{"formula": "rhombohedral SrCaZr₇O₁₆", "sg": "R3, rhombohedral", "xc": "r²SCAN0", "atomic volume [A^3/atom]": 12.4}
{"formula": "triclinic Te₂O₃F₂", "sg": "P1̄, triclinic", "xc": "r²SCAN+rVV10", "hole polaron level depth (ε_pol − E_VBM) [eV]": 1.75, "hole self-trapping energy [eV]": 0.60}
{"formula": "β-CoSn₃", "xc": "r2SCAN", "largest site-resolved magnetic moment [Bohr magnetons]": 0.99, "magnetisation μ_0M [T]": 0.00, "absolute value of the spin polarization at E_F [%]": 0.00, "FM stabilisation energy against the most favourable competing order [meV per magnetic atom]": -30}
{"formula": "orthorhombic CdInSbTe", "sg": "Pmn2₁, orthorhombic", "xc": "HSE06+D3", "calculated band gap E_g [eV]": 1.04}
{"formula": "cubic La₃Ni₃Sn₄", "sg": "I4̄3d, cubic", "xc": "r2SCAN", "atomic volume [A^3/atom]": 23.5}
{"formula": "chalcopyrite copper aluminum disulfide(101) slab", "xc": "r²SCAN+rVV10", "E_surf [J m-2]": 0.78}
{"formula": "hexagonal LaTaSi₃(101̄1) slab", "sg": "P6₃/mmc, hexagonal", "xc": "r2SCAN", "E_surf [J m-2]": 1.55}
{"formula": "monoclinic CsCrO₃Cl (cesium chlorochromate)", "sg": "P2₁/c, monoclinic", "xc": "r²SCAN+rVV10", "ρ_calc [g cm⁻³]": 3.44, "energy above the lowest-energy combination of other phases [meV/atom]": 12, "cohesive energy [eV per atom]": 4.32}
{"formula": "cubic HfVF₆", "sg": "Fm3̄m, cubic", "xc": "HSE06", "K_HSE06 [GPa]": 80, "shear modulus (HSE06) [GPa]": 35, "modulus of elasticity (HSE06) [GPa]": 91}
{"formula": "tetragonal AgHg₂AlSe₄", "sg": "I4̄2m, tetragonal", "case": "Naᵢ", "xc": "a hydrogen-like model (on r²SCAN+rVV10's band mass)", "remark": "a hydrogen-like estimate", "donor ionization energy ΔE_D from the conduction band edge [eV]": 0.00, "distance of the deepest charge transition level from the closer band edge [eV]": 0.00}
{"formula": "germanium-II", "case": "no spin", "xc": "r2SCAN", "atomic volume [A^3/atom]": 18.7, "experiment": "Ge (Fd-3m): volume = 22.63 Å³/atom (298 K, diffraction)"}
{"formula": "orthorhombic Hf₂CdN", "sg": "Cmcm, orthorhombic", "xc": "r2SCAN", "net magnetic moment μ [μ_B/atom]": 0.00}
{"formula": "rhombohedral InGeSe", "sg": "R3̄m, rhombohedral", "xc": "HSE06", "atomic volume [A^3/atom]": 29.2}
{"formula": "monoclinic SrTiSi₂O₇", "sg": "P2₁/c, monoclinic", "xc": "HSE06", "calculated direct band gap [eV]": 4.92}
{"formula": "HfTeSe4", "sg": "P2/m", "xc": "HSE06", "calculated direct band gap [eV]": 1.17}
{"formula": "tetragonal Sc₅Bi₄As", "sg": "I4/mmm, tetragonal", "xc": "r²SCAN+rVV10", "net magnetic moment μ [μ_B/atom]": 0.00}
{"formula": "TiAlGe", "sg": "Cmcm", "xc": "r2SCAN", "atomic volume [A^3/atom]": 15.7}
{"formula": "hexagonal Sr₃GaN₃", "sg": "P6₃/m, hexagonal", "xc": "r2SCAN", "bulk modulus [GPa]": 67}
{"formula": "BaZr(BO3)2", "sg": "R-3c", "xc": "r2SCAN", "electronic dielectric permittivity ε_el (r2SCAN meta-GGA)": 3.28}
{"formula": "orthorhombic Pa₂AuZn₃", "sg": "Fmmm, orthorhombic", "xc": "r2SCAN", "net magnetic moment μ [μ_B/atom]": 0.31}
{"formula": "Er2CoGa3", "sg": "P63/mmc", "case": "(10-11) surface", "xc": "r2SCAN", "r2SCAN energy change on adsorption of H₂ without dissociation [eV]": -0.23}
{"formula": "tetragonal Sr₅Au₂O₈", "sg": "I4/mmm, tetragonal", "case": "neutral Vac_Sr, Sr-rich", "xc": "r2SCAN", "formation enthalpy [eV]": 6.96}
{"formula": "monoclinic Cu₂HgSiTe₃Se", "sg": "Cm, monoclinic", "case": "neutral Vac_Cu, Cu-rich", "xc": "r2SCAN", "formation enthalpy [eV]": 0.04}
{"formula": "tetragonal LaFeRhSi₂", "sg": "I4̄m2, tetragonal", "xc": "r2SCAN", "largest site-resolved magnetic moment [Bohr magnetons]": 1.91, "magnetisation μ_0M [T]": 0.00, "absolute value of the spin polarization at E_F [%]": 0.00, "FM stabilisation energy against the most favourable competing order [meV per magnetic atom]": -127}
{"formula": "monoclinic Ru₂Ir₃(010) slab", "sg": "C2/c, monoclinic", "xc": "r2SCAN", "E_surf [J m-2]": 2.94}
{"formula": "orthorhombic Tl₂Mn₃F₈", "sg": "Cmmm, orthorhombic", "xc": "r²SCAN+U", "atomic volume [A^3/atom]": 15.0}
{"formula": "orthorhombic CrUO₄ (chromium uranate)", "sg": "Pbcn, orthorhombic", "case": "(010) slab", "xc": "r2SCAN", "E_surf [J m-2]": 1.71}
{"formula": "rhombohedral MgZnTi₂O₆", "sg": "R3, rhombohedral", "xc": "HSE06", "formation energy from the elements [eV per atom]": -2.81}
{"formula": "monoclinic Sn₂WO₅", "sg": "P2₁/c, monoclinic", "xc": "r²SCAN+rVV10", "atomic volume [A^3/atom]": 16.4}
{"formula": "hexagonal Y₂AgSe", "sg": "P6₃/mmc, hexagonal", "xc": "r2SCAN", "ρ_calc [g cm⁻³]": 5.96, "energy above the lowest-energy combination of other phases [meV/atom]": 108, "cohesive energy [eV per atom]": 4.48, "DOS(E_F) [per eV per atom]": 0.70}
{"formula": "cubic Nb₃Rh", "sg": "Pm3̄n, cubic", "xc": "r2SCAN", "formation energy from the elements [eV per atom]": -0.32}
{"formula": "tetragonal TiNbN₂", "sg": "P4/mmm, tetragonal", "xc": "r²SCAN+rVV10", "ρ_calc [g cm⁻³]": 6.94, "energy above the lowest-energy combination of other phases [meV/atom]": 116, "cohesive energy [eV per atom]": 6.92, "DOS(E_F) [per eV per atom]": 0.43}